Computed values

YSeO3F [P21/c], Ga substituting for Se, 1 in 4 / DFT-HSE06 / theoretical maximum gap around the Fermi energy: 4.184 eV / theoretical energy separation between the highest filled and lowest empty states: 1.466 eV / total spin magnetic moment of the cell: 1 μ_B / maximum spin magnetic moment on a single atom: 0.286 μ_B
GdFeO3-type O3TiY, Cl substituting for O (5-fold site), 1/24 substitution / DFT-HSE06 / theoretical maximum gap around the Fermi energy: 0.589 eV / theoretical energy separation between the highest filled and lowest empty states: 0.589 eV / total spin magnetic moment of the cell: 9 μ_B / maximum spin magnetic moment on a single atom: 1.280 μ_B [measured: undoped O3TiY (perovskite, Pnma): band gap 1.0 eV (Mott insulator)]
O8Ta2Zn3 [C2/c], Ge substituting for Zn (site 1 of 2), 1/6 substitution / HISS / theoretical maximum gap around the Fermi energy: 4.268 eV / theoretical energy separation between the highest filled and lowest empty states: 4.268 eV [measured: undoped O8Ta2Zn3 (C2/c): band gap 4.5 eV (powder, UV-Vis diffuse reflectance)]
CrS3Sc [R-3], Hf substituting for Sc, 1/6 substitution / DFT-HSE06 / theoretical maximum gap around the Fermi energy: 1.417 eV / theoretical energy separation between the highest filled and lowest empty states: 0.000 eV / total spin magnetic moment of the cell: 19 μ_B / maximum spin magnetic moment on a single atom: 3.179 μ_B
KRhTe2 [R-3m], Pb substituting for Rh, 1 in 7 / DFT-PBEsol / theoretical maximum gap around the Fermi energy: 0.293 eV / theoretical energy separation between the highest filled and lowest empty states: 0.000 eV
Cs2NiP2S6 [P2_1/c], neutral P antisite on the Ni site, 44-atom supercell / r²SCAN50 / theoretical maximum gap around the Fermi energy: 5.145 eV / theoretical energy separation between the highest filled and lowest empty states: 5.145 eV / total spin magnetic moment of the cell: 5 μ_B / maximum spin magnetic moment on a single atom: 1.778 μ_B
Pd2S3Se [Pc], neutral Se vacancy, 24-atom supercell / DFT-HSE06 / theoretical maximum gap around the Fermi energy: 0.530 eV / theoretical energy separation between the highest filled and lowest empty states: 0.530 eV
MgO4Zn3 [Cmmm] / optB86b-vdW / theoretical maximum gap around the Fermi energy: 1.372 eV / theoretical energy separation between the highest filled and lowest empty states: 1.372 eV [measured: MgO4Zn3 (alloy, P63mc): band gap 3.83 eV (film, optical absorption)]
BaPbF6 [R-3m] / HISS / theoretical maximum gap around the Fermi energy: 6.461 eV / theoretical energy separation between the highest filled and lowest empty states: 6.461 eV
BaP10Si7 [P1], Se substituting for P (site 4 of 10), 10% Se doping / DFT-r2SCAN / theoretical maximum gap around the Fermi energy: 0.884 eV / theoretical energy separation between the highest filled and lowest empty states: 0.000 eV
PtSe4Ti, Ta substituting for Ti in a sheet, 1/6 substitution / DFT-HSE06 / theoretical maximum gap around the Fermi energy: 1.084 eV / theoretical energy separation between the highest filled and lowest empty states: 0.000 eV
AuCuTeSe3 [P21/m] / HISS (remark: doubtful) / theoretical maximum gap around the Fermi energy: 0.566 eV / theoretical energy separation between the highest filled and lowest empty states: 0.566 eV
As3Ga7N2P2 [P1], neutral N antisite on the P site (site 1 of 2), 28-atom supercell / DD-RSH-CAM / theoretical maximum gap around the Fermi energy: 0.692 eV / theoretical energy separation between the highest filled and lowest empty states: 0.692 eV
HgMg2S3 [Fdd2], Sb substituting for Hg, 1/4 substitution / HISS / theoretical maximum gap around the Fermi energy: 1.595 eV / theoretical energy separation between the highest filled and lowest empty states: 1.595 eV / total spin magnetic moment of the cell: 1 μ_B / maximum spin magnetic moment on a single atom: 0.320 μ_B
Cd3Se4TeZn2 [Imm2], neutral Cd vacancy (next to 2 Se and 2 Te), 30-atom supercell / r²SCANh / theoretical maximum gap around the Fermi energy: 1.437 eV / theoretical energy separation between the highest filled and lowest empty states: 1.437 eV
Cd4S7Zn3 [Imm2], Sb substituting for S (site 4 of 7), 1/14 substitution / DFT-HSE06 / theoretical maximum gap around the Fermi energy: 1.120 eV / theoretical energy separation between the highest filled and lowest empty states: 0.000 eV